First-principles data

compound; space group; case; method; mean atomic volume [Å³ per atom]; measured
double perovskite Ba2DySbO6; -; -; DFT (r2SCAN); 15; volume = 14.98 Å³/atom (diffraction)
tetragonal Tb3Mg11Ru2; P4/mmm, #123; -; DFT (r2SCAN); 23; -
SmAsS; Pnma; -; r2SCAN+rVV10; 22; volume = 21.47 Å³/atom (diffraction)
tetragonal FeCl2; P42/nmc, #137; -; r2SCAN+U+rVV10; 24; FeCl2 (R-3m): volume = 21.91 Å³/atom (diffraction)
HfNi2Be3; P6/mmm; no spin; DFT-PBE; 11; -
VRe2Mn; Fm-3m; -; DFT (r2SCAN); 14; -
trigonal LiPt3Al5Sn; P3m1, #156; -; DFT (r2SCAN); 17; -
tetragonal CsH; I4/mcm, #140; -; DFT (r2SCAN); 44; CsH (Fm-3m): volume = 32.40 Å³/atom (diffraction)
monoclinic Cs2PdF4; C2/m, #12; -; r2SCAN+rVV10; 22; -
rhombohedral RbTaN2; R-3m, #166; -; DFT (r2SCAN); 15; -
BaPb2TeO6; C2/m; -; r2SCANh; 17; -
tetragonal Cs2CuF6; I4/mmm, #139; -; DFT (r2SCAN); 20; Cs2CuF6 (Fm-3m): volume = 19.41 Å³/atom (diffraction)
Ce2NCl3; Ibam; -; DFT (r2SCAN); 24; volume = 23.98 Å³/atom (293 K, diffraction)
rhombohedral HoScS3; R32, #155; -; r2SCAN+rVV10; 23; -
orthorhombic Sc3ReC4; Immm, #71; -; DFT-PBE; 12; -
monoclinic LiGeTaO5; Cc, #9; -; DFT (r2SCAN); 10; LiGeTaO5 (C2/c): volume = 12.59 Å³/atom (diffraction)